Simulation summary

r2SCAN meta-GGA gives ordered AlP₀.₂₅As₀.₂₅Sb₀.₅ (Cm, #8) (+2% biaxial strain in the (100) plane) (remark: without LO-TO splitting) a maximum zone-center phonon frequency (no LO-TO splitting) of 407 cm⁻¹. GFN1-xTB (tight binding) predicts that rock-salt TiC (Fm-3m) (-2% uniaxial strain along [001]) has a lowest Γ-point phonon frequency excluding acoustic modes (imaginary reported as negative) of 361.6 cm⁻¹. GW (G₀W₀@PBE) predicts that ordered Ga₀.₅Al₀.₅Sb (R3m, #160) has a calculated lowest direct bandgap of 0.658 eV. DFT (PBE) gives Cd2Mn2SeTe3 (P3m1) a lattice parameter a of 4.156 Å, a lattice parameter c of 13.67 Å, a density of 6.465 g/cm^3 and an average nearest-neighbor distance ⟨dNN⟩ of 2.892 Å. PBE+D3 gives Ga3P2As (P3m1) (+1.6% biaxial strain in the (0001) plane) a harmonic average of the effective mass of holes over crystal directions of 0.203 m₀. As measured, Ru2LaAs2 (I4/mmm) has a = 4.183, c = 10.59 Å (polycrystal). DFT (PBE) gives Ru₂LaAs₂ (I4/mmm, #139) a density of 8.492 g/cm^3, an average nearest-neighbor distance ⟨dNN⟩ of 2.617 Å, a lattice parameter a of 4.205 Å, a lattice parameter c of 10.86 Å and a mean distance d_avg of the 4 nearest atoms from the Ru site of 2.442 Å. r2SCAN meta-GGA predicts that ordered AlP₀.₅As₀.₂₅Sb₀.₂₅ (Pm, #6) has an E_form of -0.53 eV per atom. SCAN gives ZnSnO3 (R3c) (remark: doubtful: it includes the strain energy of another functional's geometry) an E_form of -1.74 eV per atom. CHGNet 0.3.0 (machine-learned potential) predicts that barium monoferrite (BaFe2S4) (I4/m) (-1% uniaxial strain along [100]) has a strain energy of 0.035 meV atom⁻¹ and a σ (uniaxial, tension positive) of -0.056 GPa. r2SCAN meta-GGA gives NbAgS₃ (R3, #146) (R3 order with 50% unlike pairs) a harmonic average of the effective mass of holes over crystal directions of 1.053 m₀ and a ΔE relative to the R3c configuration of -43.42 meV atom⁻¹. DFT (PBE) gives Co2InSn (P21) (at 4 GPa) a D(E) averaged from about 0.2 eV below to about 0.2 eV above EF of 0.707 states/eV per atom, an electron spin polarization in an energy window around EF of -58.57 % and a maximum local spin moment of 0.694 Bohr magnetons. DFT (PBE) gives SiGe2N4 (R3m) a density of 5.626 g/cm^3, an average nearest-neighbor distance ⟨dNN⟩ of 1.886 Å, a lattice parameter a of 5.766 Å, a lattice parameter c of 14.11 Å and a Si-site bond distance averaged over the first neighbor shell of 1.893 Å.